DFT results

| Compound | Space group | Case | Theory | Result | experiment |
|---|---|---|---|---|---|
| ZnY2GeO6 | R-3 | - | BLYP | formation energy -2.57 eV per atom | - |
| Sr2ZnSe2F2 | P-4m2 | on the lattice of Sr2ZnTe2F2 | SCAN | calculated smallest direct gap 1.866 eV | - |
| rhombohedral tetraaluminium tricarbide | - | +2.4% uniaxial strain along [11-20] | DFT (r2SCAN) | volume 11.6 Å³ per atom | unstrained Al4C3 (R-3m): volume 11.42 Å³/atom (diffraction) |
| antiperovskite Ca3SnO | Pm-3m | - | optB88-vdW | lowest optical phonon at the zone centre (negative if imaginary) 112.8 cm⁻¹ | - |